DFT results

| Compound | Symmetry | System | Functional | Remark | Result | experiment |
|---|---|---|---|---|---|---|
| InAg5 | P4/mmm | - | PBEsol | without LO-TO splitting | highest zone-center phonon 158 cm⁻¹ | - |
| AlInScN3 | P3m1 | - | OFR2 | - | volume 10.8 Å³ per atom | - |
| Ga2CS | I-42d | - | r2SCAN | - | static dielectric constant 12.2 | - |
| TlPN2 | Fd-3m | on the lattice of CsPN2 | GAM | - | calculated smallest direct gap 1.251 eV | - |
| Cu5Au3 | Cmmm | - | PET-MAD-S 1.6 (machine-learned potential) | - | formation energy -0.03 eV per atom | - |
| GaSc2P | Cmcm | -0.5% biaxial strain in the (001) plane | MACE-MPA-0 (machine-learned potential) | without LO-TO splitting | highest zone-center phonon 363 cm⁻¹ | - |
| PdNa2C2 | P-3m1 | -3.6% uniaxial strain along [0001], other dimensions held | r2SCAN | - | energy relative to the unstrained cell 30.13 meV/atom; uniaxial stress, positive in tension -16.14 GPa | - |
| Ir2CoV3 | C2/m | - | r²SCAN+rVV10 | - | density of states within about 0.4 eV of the Fermi level 1.062 states/eV per atom | - |
| Sn7Ge3PbSi | P3m1 | at 1.5 GPa | LDA | - | density of states within about 0.4 eV of the Fermi level 0.068 states/eV per atom | - |
| Hg3Mg3ZnSe7 | R3 | - | r2SCAN | - | formation energy -0.85 eV per atom | - |
| Cu4BaP2 | R-3m | - | MACE-MPA-0 (machine-learned potential) | without LO-TO splitting | highest zone-center phonon 265 cm⁻¹ | - |
| ordered AlP0.625Sb0.375 | Pm | - | MACE-MPA-0+D3(BJ) (machine-learned potential) | - | volume 23.0 Å³ per atom | - |
| AuPd | R-3m | - | r²SCAN+D3(BJ)-ATM | - | resistivity times mean free path, ρλ (in the basal plane) 8.206 10⁻¹⁶ Ω m²; resistivity times mean free path, ρλ (along c) 13.86 10⁻¹⁶ Ω m² | - |
| Al2GaP3 | P3m1 | at 2 GPa | PET-MAD-S 1.6 (machine-learned potential) | - | mean lattice thermal conductivity at 300 K 55.10 W/(m K); lattice thermal conductivity across the c axis at 300 K 62.22 W/(m K); lattice thermal conductivity along the c axis at 300 K 40.85 W/(m K); mean lattice thermal conductivity at 300 K with a single isotope of each element 56.54 W/(m K) | - |
| SrIn2O4 (strontium indium oxide) | P21/m | - | TASK | - | calculated smallest direct gap 3.894 eV | SrIn2O4 (orthorhombic, Pnma): band gap 3.67 eV (powder, diffuse reflectance) |
| A15 IrNb3 | - | - | r2SCAN | - | lattice constant a 5.150 Å; density 11.45 g/cm³; mean distance to the nearest neighbour 2.651 Å; shortest distance from Nb to its first shell of neighbours 2.575 Å; longest distance from Nb to its first shell of neighbours 3.154 Å | a = 5.135 Å (A15), density 11.52 g/cm³ |
| Sc3CuAs2Te2 | P-4m2 | - | PBEsol | without LO-TO splitting | highest zone-center phonon 271 cm⁻¹ | - |
| Cs2SeF2Br4 | I4/mmm | - | r2SCAN | - | electron effective mass 0.67 electron masses | - |
| In2BaH2 | P-3m1 | - | mBEEF | - | formation energy -0.45 eV per atom | - |
| zinc-blende ZnTe | - | +3% shear strain between [001] and [110] | MACE-MPA-0 (machine-learned potential) | - | energy relative to the unstrained cell 2.409 meV/atom; shear stress 0.860 GPa | - |
| monoclinic ZrO2 | P21/c | - | WC | - | volume 11.7 Å³ per atom | volume 11.88 Å³/atom (diffraction) |
| GePb2Te3 | P-3m1 | - | PBEsol | - | lowest optical phonon at the zone centre (negative if imaginary) 27.07 cm⁻¹ | - |
| ordered In0.5Ga2.5BSb4 | R3m | -2% uniaxial strain along [11-20] | PBEsol | - | volume 26.2 Å³ per atom | - |
| SnNiAgSc | F-43m | - | r2SCAN | - | calculated band gap 0.00 eV | - |